At the r²SCAN level, akimotoite (magnesium metasilicate) [R-3] shows an incompressibility of 212 GPa. As measured, it has a bulk modulus of 212 GPa (ilmenite, Brillouin scattering).

At the r²SCAN level, LaRhPdSb2 [P4/nmm] shows an incompressibility of 112 GPa.